Simulation summary

[evGW0@r²SCAN] orthorhombic Cs4Br3I (space group Cmmm, orthorhombic): calculated band gap = 6.60 eV
[revTPSS] palmierite-type strontium orthovanadate: volume = 14.2 Å³ per atom [experimental value: volume 14.10 Å³/atom (diffraction)]
[r²SCAN-L] tetragonal Pt2IrSi3 (space group P4/mmm, tetragonal): calculated band gap = 0.00 eV
[DFT-PBEsol] tetragonal InGaAl2Sb4 (space group P-42m, tetragonal): elastic constant C13 = 37.75 GPa, elastic constant C33 = 74.10 GPa, elastic constant C44 = 34.37 GPa, Poisson's ratio (Hill average) = 0.273, Vickers hardness (empirical estimate) = 4.068 GPa, longitudinal speed of sound in a polycrystal = 4.165 km/s
[GFN1-xTB (tight binding)] hexagonal-diamond germanium (space group P63/mmc, hexagonal), +4.5% shear strain between [0001] and [11-20]: lowest optical phonon at the zone centre (negative if imaginary) = 48.38 cm⁻¹
[hybrid DFT (HSE06)] orthorhombic HgMg4Se4Te (space group Imm2, orthorhombic): calculated band gap = 2.12 eV
[SevenNet-0+D3(BJ) (machine-learned potential)] LiGaSn2O6 (space group R3): shear modulus (Hill average) = 71.41 GPa, Young's modulus (Hill average) = 183.6 GPa, elastic constant C11 = 255.5 GPa, elastic constant C12 = 111.8 GPa, elastic constant C13 = 87.89 GPa, elastic constant C33 = 211.0 GPa
[DFT-PBEsol] cubic KRhO2 (space group Fd-3m, cubic) (remark: doubtful): hole mass (harmonic mean over directions) = 4.543 m_e
[r²SCAN+D3(BJ)] rhombohedral InNbO3 (space group R3m, rhombohedral): formation energy = -2.18 eV per atom
[WC] tetragonal Ti5TaIr2 (space group P-4m2, tetragonal): calculated band gap = 0.00 eV
[r²SCAN+D3(BJ)] trigonal NbTaS3Te (space group P3m1, trigonal): elastic constant C33 = 56.58 GPa, elastic constant C44 = 5.76 GPa, Poisson's ratio (Hill average) = 0.301
[DFT-PBEsol] delta′-niobium nitride, at 5 GPa: elastic constant C13 = 199.3 GPa, elastic constant C33 = 691.5 GPa, elastic constant C44 = 226.4 GPa, Poisson's ratio (Hill average) = 0.249, longitudinal speed of sound in a polycrystal = 8.721 km/s, transverse speed of sound in a polycrystal = 5.043 km/s [experimental value: NbN (hexagonal epsilon-NbN, P63/mmc) at ambient pressure: Poisson's ratio 0.272 (ceramic, 300 K, ultrasonic interferometry), longitudinal speed of sound 8.77 km/s (ceramic, 300 K, ultrasonic interferometry), transverse speed of sound 4.91 km/s (ceramic, 300 K, ultrasonic interferometry)]
[DFT-PBEsol] triclinic Ni10SiGe (space group P-1, triclinic): bulk modulus = 230 GPa
[hybrid DFT (HSE06)] tetragonal SnTiGe2Te2 (space group P4mm, tetragonal): density of states within about 0.2 eV of the Fermi level = 0.312 states/eV per atom
[DFT-PBEsol] orthorhombic RbCsO6 (space group Cmmm, orthorhombic): lowest optical phonon at the zone centre (negative if imaginary) = 33.41 cm⁻¹
[SevenNet-l3i5 (machine-learned potential)] rhombohedral Y2InC (space group R-3m, rhombohedral): volume = 22.5 Å³ per atom